First-principles data

| formula | space group | case | theory | remark | theoretical VBM–CBM gap [eV] | experimental value |
|---|---|---|---|---|---|---|
| stishovite (SiO2) | P42/mnm | -1.2% uniaxial strain along [110] | GW (G0W0@PBE) | - | 7.89 | unstrained SiO2 (P42/mnm): optical gap 8.75 eV (single crystal, 290 K, optical absorption threshold) |
| Al3B4N7 | Cm | - | DFT-LDA | - | 2.90 | - |
| gallium phosphate | I-4 | - | DFT (PBEsol) | - | 4.61 | GaPO4 (P3121): band gap 7.1 eV |
| Ta2CrMoP4 | P3m1 | - | rSCAN | - | 0.00 | - |
| ordered Cd0.75Hg0.25Se | P3m1 | - | B3PW91 | - | 1.16 | - |
| LiSbBr4 | P2/m | under 1 GPa | HSE06 hybrid DFT | - | 2.24 | - |
| BiSbTe3 | R3m | - | PBE+D3 | doubtful: the gap is so narrow that the bands may be crossed or inverted | 0.07 | - |
| rock-salt BaS | Fm-3m | - | r2SCAN meta-GGA | - | 2.58 | band gap 3.8 eV (rock salt) |
| 10H-silicon carbide | P3m1 | +1% strain applied along the [0001] axis | HSE06@PBE | - | 2.91 | unstrained SiC (hexagonal, P63mc): band gap 3.26 eV |
| ordered Si0.5Ge0.5 | Imm2 | - | PBE0 | - | 1.68 | Si0.5Ge0.5 (alloy, amorphous): optical gap 1.45 eV (film, hydrogenated a-Si,Ge:H, about 50 at.% Ge, glow discharge, Tauc plot) |
| AgP2BiSe6 | - | 2D sheet, in-plane εxx = εyy = +1.5% | HSE06@PBE | - | 2.27 | - |
| marcasite-type FeSe2 | Pnnm | +2% biaxial strain in the (010) plane, other dimensions held | WC | - | 0.24 | unstrained FeSe2 (Pnnm): band gap 0.9 eV |